Calculated properties

Within PBEsol, Cd3Sb2 (Pn-3m) is found to have a calculated bandgap energy of 0.00 eV.
Within revPBE+D3(BJ), CaTl2Si2 (P4mm) ((110) in-plane biaxial strain of -0.5%) is found to have a calculated bandgap energy of 0.00 eV.
Within r2SCAN, HfZr2Nb2N5 (R3m) (at p = 12 GPa) is found to have a calculated bandgap energy of 0.00 eV.
MgTiNi2Bi2 (R3m) ((0001) in-plane biaxial strain of -2%) was studied in LDA (remark: doubtful: so small a gap may close between the k-points), where its calculated bandgap energy equals 0.02 eV.
wurtzite boron phosphide ((0001)-plane biaxial strain: +2%, cell clamped out of plane) was studied in HSE06@PBE, where its calculated bandgap energy equals 1.87 eV. Experimentally, unstrained BP (F-43m) has a band gap of 2.0 eV (300 K).
defect chalcopyrite CdAl2S4 (I-4) (at 4 GPa) was studied in TASK, where its calculated bandgap energy equals 4.60 eV. Measurements on CdAl2S4 (I-4) at ambient pressure find a band gap of 3.82 eV (single crystal, 295 K, transmittance and reflectance).
cadmium gallate spinel was studied in PBE+D3(BJ), where its calculated bandgap energy equals 1.80 eV. As measured, it has a band gap of 3.5 eV (powder, diffuse reflectance).
Within HSE06@PBE, Bi4Te3SSe2 (Pm) (-3% uniaxial strain along [001]) is found to have a calculated bandgap energy of 0.77 eV.
Within HSE06@PBE, B20 osmium monosilicide is found to have a calculated bandgap energy of 1.07 eV. As measured, OsSi (P213) has a band gap of 0.34 eV (direct).
Within PBE, KRbY2Cd2As4 (Cm) ((001) in-plane biaxial strain of +1.5%) is found to have a calculated bandgap energy of 0.70 eV.
Within LDA, TiPt2Se6 (P-3m1) (-1.2% uniaxial strain along [1-100]) is found to have a calculated bandgap energy of 0.00 eV.
Within HSE06@PBE, rock-salt barium sulphide (Fm-3m) is found to have a calculated bandgap energy of 3.05 eV. When BaS (Fm-3m) is measured, the band gap is 3.81 eV (NaCl type, single crystal, 2 K, indirect, X conduction band to Gamma valence band).
geikielite (MgTiO3) (R-3) (on the lattice of MgGeO3) was studied in HSEsol, where its calculated bandgap energy equals 5.35 eV. In the lab, unstrained MgTiO3 (R-3) shows a band gap of 3.7 eV (298 K).
ZnIn2Se4 (zinc indium selenide) (I-4) was studied in PBE, where its calculated bandgap energy equals 0.98 eV. In the lab, it shows a band gap of 1.74 eV (thiogallate, 300 K, indirect, optical).
Cu2O (copper(I) oxide) (Pn-3m) (at p = 4 GPa) was studied in GW (G0W0 from PBE), where its calculated bandgap energy equals 1.20 eV. In experiments on Cu2O (Pn-3m) at ambient pressure, the band gap is 2.17 eV (0 K).
LaScBr4Cl2 (Pm) ([001] axis strained by +1.5%, remaining dimensions unchanged) was studied in HSEsol, where its calculated bandgap energy equals 3.58 eV.
Within PBE0, CdVO3 (Cmcm) is found to have a calculated bandgap energy of 3.82 eV.
cubic GeTiO3 was studied in PW91, where its calculated bandgap energy equals 2.00 eV.
InGa3Al2Sb6 (Cm) (-0.8% uniaxial strain parallel to [010]) was studied in PBEsol, where its calculated bandgap energy equals 0.15 eV.
Within r2SCAN, AgCrSeTe (R3m) (-1.5% biaxial strain in the (0001) plane) is found to have a calculated bandgap energy of 0.00 eV.
Within GW (G0W0 from PBE), h-boron nitride (P6_3/mmc) (+0.8% uniaxial strain parallel to [1-100]) is found to have a calculated bandgap energy of 5.03 eV. Measurements on unstrained BN (hexagonal, P63/mmc) find a band gap of 5.9 eV.
CeZn5 (P6/mmm) was studied in LDA, where its calculated bandgap energy equals 0.00 eV.
Mg3P (Pm-3m) was studied in LDA, where its calculated bandgap energy equals 0.00 eV.
Within mBJ, TiNiSi (F-43m) (-0.8% uniaxial strain parallel to [111]) is found to have a calculated bandgap energy of 0.65 eV.